DFT results

Crystal	Symmetry	System	Method	Remark	Result	experiment
tetragonal BrCs2I5Mn	I4mm	-	DFT-PBEsol	-	elastic constant C13 9.02 GPa; elastic constant C33 16.81 GPa; elastic constant C44 7.68 GPa; largest spin moment on one atom 3.161 μB; Poisson's ratio (Hill average) 0.282; longitudinal speed of sound in a polycrystal 1.946 km/s	-
monoclinic AlAs2Ga3SeSn	Cm	-	DFT-r2SCAN	-	volume 24.8 Å³/atom	-
rock-salt GaTe	Fm-3m	under uniaxial strain of -2% in the [111] direction	DFT (LDA)	without LO-TO splitting	top optical phonon 100 cm-1	unstrained GaTe (monoclinic, C2/m): highest zone-centre phonon 283.8 cm⁻¹ (angle-resolved polarized Raman)
monoclinic ordered Mg0.5Hg0.5Te0.75Se0.25	Cm	-	DFT-r2SCAN	-	mean electron mass 0.11 m_e	-
MgSc2SnN4	I-42m	-	DFT-r2SCAN	without LO-TO splitting	top optical phonon 641 cm-1	-
Fe2SnSi	Immm	-	DFT-PBEsol	-	lattice constant a 4.144 Å; lattice constant b 4.129 Å; lattice constant c 5.849 Å; density 8.579 g/cm³; mean distance to the nearest neighbour 2.529 Å; mean distance from Si to its 8 nearest neighbours 2.533 Å	-
SrHgSi	P63/mmc	-	rev-vdW-DF2	-	energy of formation -0.41 eV/atom	-
NbMoN	P4/nmm	-	r2SCAN+SOC	-	volume 12.4 Å³/atom	-
Ta2W2Cu	I4/mmm	-	DFT-r2SCAN	without LO-TO splitting	top optical phonon 202 cm-1	-
tetragonal AlSnY6	P4/mmm	-	optB88-vdW	-	density of states within about 0.2 eV of the Fermi level 1.264 states/eV per atom	-
orthorhombic ordered Sn0.5Ge0.5O2	Cmmm	+3% (001) biaxial strain, out-of-plane dimension fixed	B1WC	-	calculated smallest direct gap 2.019 eV	-
tetragonal AgInLaSr	P4mm	-	DFT-r2SCAN	-	energy of formation -0.42 eV/atom	-